Computed values

Q: What does r2SCAN meta-GGA give for δ-V2O5 [C2/c]?
A: The theoretical min. direct gap is 2.24 eV.
As measured, V2O5 (Pmmn) has a smallest direct gap of 2.3 eV (powder, diffuse reflectance).

Task: estimate the PBE force theorem, Monte Carlo result for FeMn3Sb4 [Cmce, no. 64] (transition: Curie).
Answer: Curie temperature from the magnetic force theorem 348 K